PBEsol gives the (010) surface of marcasite-type RuSb2 (space group Pnnm) (16.7 Å film) a work function φ of 4.73 eV.

PBEsol gives tetragonal AlCo3Fe2 (space group P4/mmm, #123) a net spin moment of 1.61 μB per atom.

GFN1-xTB (tight binding) predicts that an antimony dopant on a silicon site (site 3 of 3) in tetragonal GeSi5 (space group I-4m2, #119) (1 out of 25) has a computed largest gap near E_F of 0.495 eV and a computed E_gap (HOMO-LUMO) of 0.000 eV.

PBEsol predicts that monoclinic AuRbCl3 (space group C2/m, #12) has a directional harmonic mean hole mass ⟨1/m_h*⟩⁻¹ of 0.356 m_e.

PBE predicts that a tetragonal AlV(1 1 0) slab (space group P4/mmm, #123) (7.6 Å thick layer) has a density of states within about 0.2 eV of the Fermi energy of 0.791 states/eV per atom.

PBEsol predicts that a hexagonal CuCo(11-20) slab (space group P-6m2, #187) (4.9 Å thick layer) (remark: doubtful) has a spin polarisation in the vicinity of the Fermi level of -66.63 %.

PBEsol predicts that a hexagonal CdCsBr3(10-10) slab (6.6 Å thick layer) has a specific surface energy of 0.08 J m-2.

vdW-DF-cx predicts that an atomically thin sheet of rhombohedral La2TeI2 (space group R-3m, #166) (1-layer-thick film) has a density of states within about 0.2 eV of the Fermi energy of 0.475 states/eV per atom.

PBEsol predicts that monoclinic Nb2O5 (space group P2/m, #10) has an atomic volume of 13.7 Å3/atom. As measured, Nb2O5 (C2/c) has a volume of 11.91 Å³/atom (diffraction).

PBE predicts that a neutral oxygen vacancy (site 4 of 8) in monoclinic TiZr2HfO8 (space group Pm, #6) (supercell of 24 atoms) has a computed largest gap near E_F of 2.497 eV and a computed E_gap (HOMO-LUMO) of 0.399 eV.

PBEsol gives a neutral N vacancy (next to 4 Ti and 2 Zr) in ZrTiN (space group Cmmm) (24-atom cell) a density of states within about 0.4 eV of the Fermi energy of 0.659 states/eV per atom.

r2SCAN+D3(BJ)-ATM predicts that a neutral carbon vacancy (next to 3 Ti and 3 V) in trigonal VTi3Si2C2 (space group P3m1, #156) (supercell of 32 atoms) (remark: doubtful: the average over energy may be far from the value at the Fermi level itself, and can even change the other way) has a density of states within about 0.4 eV of the Fermi energy of 0.496 states/eV per atom.